{"formula": "Bi2Mg2Sr", "sg": "P-3m1", "xc": "DFT (PBEsol)", "remark": "without LO-TO splitting", "highest zone-center phonon [cm-1]": 226}
{"formula": "Sr4Se3O", "sg": "Pm-3m", "xc": "PET-OMAD-S (machine-learned potential)", "volume [Å³/atom]": 27.2}
{"formula": "W2Nb", "sg": "I4/mmm", "xc": "SCAN", "density of states within about 0.2 eV of the Fermi level [states/eV per atom]": 0.382, "mean Fermi velocity [10⁵ m/s]": 8.361}
{"formula": "Nb2TaTi", "sg": "P4mm", "xc": "MACE-MPA-0 (machine-learned potential)", "volume [Å³/atom]": 18.0}
{"formula": "body-centered cubic potassium", "case": "6 GPa", "xc": "DFT (PBEsol)", "volume [Å³/atom]": 40.2, "measured": "K (Im-3m) at ambient pressure: volume = 72.23 Å³/atom (78 K, diffraction)"}
{"formula": "rock-salt HfN", "sg": "Fm-3m", "case": "+3% uniaxial strain along [001]", "xc": "SevenNet-l3i5 (machine-learned potential)", "lowest optical phonon at the zone centre (negative if imaginary) [cm⁻¹]": 351.3}
{"formula": "antifluorite lithium selenide", "sg": "Fm-3m", "case": "6 GPa", "xc": "vdW-DF-cx", "volume [Å³/atom]": 15.9, "measured": "Li2Se (Fm-3m) at ambient pressure: volume = 18.05 Å³/atom (diffraction)"}
{"formula": "rock salt calcium oxide", "sg": "Fm-3m", "xc": "DFT (PBEsol)", "lattice constant a [Å]": 4.776, "density [g/cm³]": 3.419, "mean distance to the nearest neighbour [Å]": 2.388, "mean distance from Ca to its 6 nearest neighbours [Å]": 2.388, "measured": "a = 4.811 Å (cubic), density = 3.32 g/cm³ (293 K, approximate)"}
{"formula": "zinc silicon nitride (ZnSiN2)", "sg": "R3m", "case": "biaxially strained by -4.5% in the (0001) plane", "xc": "revPBE+D3(BJ)", "volume [Å³/atom]": 9.7}
{"formula": "ordered GaP0.5As0.5", "sg": "P-4m2", "xc": "PET-OMAD-S (machine-learned potential)", "remark": "without LO-TO splitting", "highest zone-center phonon [cm-1]": 351}
{"formula": "magnesium germanium nitride (MgGeN2)", "sg": "P3m1", "case": "+3% equibiaxial strain in (0001), other strain components zero", "xc": "r2SCAN meta-GGA", "remark": "doubtful: the gap is so narrow that the bands may be inverted", "hole mass (harmonic mean over directions) [m_e]": 0.312}
{"formula": "B2AsSb", "sg": "R3m", "case": "biaxially strained by +1.5% in the (11-20) plane", "xc": "DFT (PBEsol)", "lattice constant a [Å]": 3.582, "lattice constant c [Å]": 17.67, "density [g/cm³]": 5.597, "mean distance to the nearest neighbour [Å]": 2.132, "shortest distance from B to its first shell of neighbours [Å]": 2.078, "longest distance from B to its first shell of neighbours [Å]": 2.306}
{"formula": "Ti2CAs", "sg": "R-3m", "xc": "AM05", "formation energy [eV/atom]": -0.86}
{"formula": "α-quartz SiO2", "sg": "P3121", "case": "+3% biaxial strain in the (0001) plane", "xc": "HSE06@PBE", "calculated band gap [eV]": 7.50, "measured": "unstrained SiO2 (α-quartz, P3121): band gap = 8.9 eV"}
{"formula": "KO3Br", "sg": "R3m", "xc": "PET-OMAD-S (machine-learned potential)", "bulk modulus [GPa]": 18, "measured": "bulk modulus = 18.8 GPa (powder, high-pressure X-ray diffraction)"}
{"formula": "antifluorite sodium oxide", "xc": "DFT (PBE)", "volume [Å³/atom]": 14.6, "measured": "volume = 14.25 Å³/atom (diffraction)"}